Computed values

MEAM (force field) predicts that B2 NiAl [Pm-3m] has an average volume per atom of 11.9 Å³ per atom. As measured, NiAl (Pm-3m) has a volume of 11.96 Å³/atom (diffraction).
MACE-MPA-0 (machine-learned potential) predicts that Y$_2$Mn$_2$AlSb [Amm2] has an average volume per atom of 21.5 Å³ per atom.
DFT (PBEsol) predicts that LaH$_2$F [P6/mmm] has an average volume per atom of 17.1 Å³ per atom.
PBE+D3(BJ) predicts that PbTl2GeTe2 [R3m] has an average volume per atom of 35.5 Å³ per atom.
PET-OMat-S (machine-learned potential) gives SrCu$_2$Sb$_2$ [P4/nmm] an average volume per atom of 22.8 Å³ per atom.
MACE-MPA-0 (machine-learned potential) predicts that BaSrMn$_2$O$_6$ [P$\bar{6}$m2] (remark: not the ground state) has an average volume per atom of 13.8 Å³ per atom.
DFT (PBEsol) gives AcN [P6$_3$mc] an average volume per atom of 24.2 Å³ per atom.
bond-order (force field) gives Cd$_2$ZnTe$_3$ [Imm2] an average volume per atom of 31.7 Å³ per atom.
TPSS gives Ta$_3$VNb$_2$N$_6$ [P31m] an average volume per atom of 11.4 Å³ per atom.
r2SCAN meta-GGA predicts that Mg$_2$ZnSi$_3$N$_6$ [Cm] has an average volume per atom of 10.7 Å³ per atom.
r2SCAN meta-GGA predicts that MoSn$_2$ [P6$_2$22] has an average volume per atom of 19.5 Å³ per atom.
DFT (PBEsol) predicts that In [P63/mmc] has an average volume per atom of 25.4 Å³ per atom. Experiment gives In (I4/mmm) a volume of 26.14 Å³/atom (diffraction).
PBE+D3(BJ) gives HfZr$_3$S$_8$ [P$\bar{3}$m1] an average volume per atom of 21.8 Å³ per atom.
r2SCAN+D3(BJ) predicts that InGaN$_2$ [C2/m] has an average volume per atom of 10.9 Å³ per atom.
PET-OMat-S (machine-learned potential) gives PtO [P42/mmc] an average volume per atom of 13.2 Å³ per atom. In experiments on it, the volume is 12.34 Å³/atom (diffraction).
DFT (PBE) gives InAl$_4$GaN$_6$ [Pm] an average volume per atom of 11.6 Å³ per atom.
DFT (PBE) gives Ge$_5$Si [Imm2] an average volume per atom of 23.3 Å³ per atom.
DFT (PBE) predicts that AlN [F-43m] has an average volume per atom of 10.7 Å³ per atom. In experiments on AlN (P63mc), the volume is 10.43 Å³/atom (diffraction).
SevenNet-0 (machine-learned potential) predicts that Pb2Ti2O5S [Amm2] has an average volume per atom of 15.9 Å³ per atom.
r2SCAN+SOC gives fcc Pt an average volume per atom of 15.3 Å³ per atom. As measured, it has a volume of 15.09 Å³/atom (diffraction).
GFN1-xTB (tight binding) predicts that In$_2$PAs [P1] has an average volume per atom of 27.2 Å³ per atom.
optB86b-vdW+U predicts that chalcopyrite ZnGeP$_2$ [I$\bar{4}$2d] has an average volume per atom of 20.1 Å³ per atom. In experiments on it, the volume is 20.05 Å³/atom (diffraction).
MACE-MPA-0 (machine-learned potential) predicts that Na$_{12}$O$_4$BrClI$_2$ [I4/mmm] has an average volume per atom of 20.9 Å³ per atom.
DFT (PBEsol) predicts that wurtzite InSb has an average volume per atom of 34.3 Å³ per atom. Measurements on InSb (F-43m) find a volume of 33.85 Å³/atom (diffraction).
SevenNet-0+D3(BJ) (machine-learned potential) gives SiGeO$_4$ [C222$_1$] an average volume per atom of 14.1 Å³ per atom.
DFT (PBE) gives Al$_4$AsP$_2$Sb [Amm2] an average volume per atom of 23.7 Å³ per atom.
SevenNet-l3i5 (machine-learned potential) predicts that WTi$_5$C$_6$ [C2/m] has an average volume per atom of 10.3 Å³ per atom.
DFT (PBEsol) predicts that chalcopyrite ZnGeAs$_2$ has an average volume per atom of 22.4 Å³ per atom. Measurements on it find a volume of 22.40 Å³/atom (diffraction).
PET-MAD-S 1.6 (machine-learned potential) predicts that SrAg$_4$As$_2$ [R$\bar{3}$m] has an average volume per atom of 21.1 Å³ per atom.
DFT (PBE) gives Sn$_3$SiGe$_4$ [P$\bar{4}$3m] an average volume per atom of 27.8 Å³ per atom.
r2SCAN+rVV10 predicts that PdNiSi$_2$ [Pmn2$_1$] has an average volume per atom of 13.3 Å³ per atom.
GFN1-xTB (tight binding) gives CSn$_7$ [P$\bar{4}$3m] an average volume per atom of 28.1 Å³ per atom.